{"compound": "Mg4HgSe5", "space_group": "I-4m2", "method": "r2SCAN+rVV10", "enthalpy of formation [eV/atom]": -1.2}
{"compound": "monoclinic Ca4Pd4Si3", "space_group": "C2/c, monoclinic", "method": "r²SCAN", "magnetization M [μB per atom]": 0.0}
{"compound": "Cs3MgF5", "space_group": "I4/mcm", "method": "r²SCAN", "magnetization M [μB per atom]": 0.0}
{"compound": "tetragonal Ho4Au16H", "space_group": "P4/m, tetragonal", "system": "no spin", "method": "r²SCAN", "volume [Å³ per atom]": 18}
{"compound": "rhombohedral HfTe(01-15) surface", "space_group": "R-3m, rhombohedral", "method": "r2SCAN+rVV10", "electron work function [eV]": 4.3}
{"compound": "KBa2Al2F11", "space_group": "I4/mmm", "method": "r²SCAN", "magnetization M [μB per atom]": 0.0}
{"compound": "Cu3AlS4", "space_group": "I-42m", "system": "neutral Cu vacancy, Cu-rich", "method": "r²SCAN", "E_f [eV]": 1.9}
{"compound": "Co3C", "space_group": "Pnma", "method": "r²SCAN", "lowest intraband plasma frequency over all polarization directions [eV]": 3.20, "max. eigenvalue of the ω_p tensor [eV]": 3.46, "a-axis plasma energy ħω_p [eV]": 3.27, "plasma frequency ω_p along b [eV]": 3.46, "c-axis plasma frequency [eV]": 3.20, "RMS Fermi velocity v_F,rms [10⁵ m/s]": 2.14}
{"compound": "triclinic Pd7Au4Cd", "space_group": "P-1, triclinic", "method": "r²SCAN", "rigidity modulus [GPa]": 46, "E [GPa]": 126}
{"compound": "orthorhombic ScZr2Sn(2 2 1) surface", "space_group": "Cmcm, orthorhombic", "method": "r²SCAN", "electron work function [eV]": 3.7}
{"compound": "cubic ordered In0.75Al0.25P", "space_group": "P-43m, cubic", "system": "interstitial magnesium (Mg(i))", "method": "the study of a defect (r2SCAN, against HSE06's band edges)", "defect formation energy at mid-gap under the most favorable growth conditions [eV]": 1.37, "ΔE_f of the interstitial (E_F at mid-gap, μ of the pure element) [eV]": 0.50}
{"compound": "auricupride (Cu3Au)", "system": "(1 1 1) facet", "method": "the study of adsorption in HSE06 (starting from r2SCAN's structures)", "HSE06-calculated sulfur adsorption energy ΔE_S [eV]": -0.906}
{"compound": "rhombohedral GdY2Ni9", "space_group": "R-3m, rhombohedral", "method": "r²SCAN", "magnetization M [μB per atom]": 0.4}
{"compound": "orthorhombic SrCu5P3", "space_group": "Cmcm, orthorhombic", "method": "r²SCAN", "magnetization M [μB per atom]": 0.0}
{"compound": "scheelite-type ScVO4", "space_group": "I4_1/a, tetragonal", "observed": "ScVO4 (I41/amd): optical gap 3.49 eV (77 K, lowest band of the luminescence excitation spectrum)", "method": "PBE0", "calculated E_gap [eV]": 4.9}
{"compound": "monoclinic Zr3AsTe3", "space_group": "P2_1/m, monoclinic", "method": "r2SCAN+rVV10", "bulk elastic modulus [GPa]": 61}
{"compound": "monoclinic V3WO4(PO4)4", "space_group": "P2, monoclinic", "method": "r2SCAN+rVV10", "crystal elongation from the Wulff construction": 1.07, "Wulff shape flatness": 3.58, "Wulff area fraction of the main facet family [%]": 62, "area-weighted mean surface energy from the Wulff construction [J m⁻²]": 0.704, "formation energy of a 5 nm nanoparticle [eV/atom]": -2.368, "sphericity of the equilibrium crystal shape": 0.70}
{"compound": "monoclinic CaY3Ti4O12", "space_group": "Pm, monoclinic", "system": "neutral oxygen vacancy (V(O))", "method": "r²SCAN", "M_tot(with vacancy) − M_tot(pristine) [Bohr magnetons]": 0.00}
{"compound": "tetragonal Ta4AlGe(2 1 1) surface", "space_group": "I422, tetragonal", "method": "r²SCAN", "surface formation energy [J m⁻²]": 2.4}
{"compound": "SrMg2Ga2N4", "space_group": "P4/m", "method": "G0W0 with spin-orbit coupling", "calculated E_gap [eV]": 3.2}
{"compound": "rhombohedral La2Pd5Au12", "space_group": "R-3m, rhombohedral", "method": "r²SCAN", "density [g cm⁻³]": 14.59, "signed distance to the hull of all other phases (positive above) [meV atom⁻¹]": 30, "cohesive energy per atom [eV/atom]": 4.06, "DOS at E_F [per eV per atom]": 0.34}
{"compound": "tetragonal Ba3ZrO5", "space_group": "I4/mcm, tetragonal", "method": "r2SCAN+rVV10", "calculated E_gap [eV]": 3.1}
{"compound": "hexagonal Tb5NiPb3(10-10) surface", "space_group": "P6_3/mcm, hexagonal", "system": "no spin", "method": "r²SCAN", "surface formation energy [J m⁻²]": 1.0}
{"compound": "CdIn2GeAs4", "space_group": "I-42m", "method": "HSEsol", "calculated E_gap [eV]": 0.5}
{"compound": "orthorhombic SrIn2S4(0 0 1) surface", "space_group": "Imma, orthorhombic", "method": "r²SCAN", "VBM depth below vacuum [eV]": 6.4}
{"compound": "triclinic Pd8IrSe15", "space_group": "P1, triclinic", "method": "r2SCAN+rVV10", "rigidity modulus [GPa]": 27, "E [GPa]": 74}
{"compound": "hexagonal GdNi3AlB", "space_group": "P6/mmm, hexagonal", "method": "r²SCAN", "volume [Å³ per atom]": 13}
{"compound": "orthorhombic Ba2SiO4", "method": "r2SCAN+rVV10", "crystal elongation from the Wulff construction": 1.02, "Wulff shape flatness": 1.12, "Wulff area fraction of the main facet family [%]": 21, "area-weighted mean surface energy from the Wulff construction [J m⁻²]": 0.97, "formation energy of a 5 nm nanoparticle [eV/atom]": -3.210, "sphericity of the equilibrium crystal shape": 0.944}
{"compound": "Zr4Tl2S", "space_group": "C2/m", "method": "r²SCAN", "volume [Å³ per atom]": 22}
{"compound": "hexagonal HoNiHg", "space_group": "P-62m, hexagonal", "method": "r²SCAN", "bulk elastic modulus [GPa]": 102}
{"compound": "cubic Tc2FeSi", "space_group": "Fm-3m, cubic", "method": "r²SCAN", "maximum local magnetic moment [Bohr magnetons]": 2.64, "μ_0M_s [T]": 0.00, "unsigned degree of spin polarisation at E_F [%]": 0.00, "lowest energy among non-FM spin configurations, referenced to FM [meV per magnetic atom]": -17}
{"compound": "Zn2TaN3", "space_group": "P63mc", "method": "HSE", "calculated minimum direct band gap [eV]": 3.59}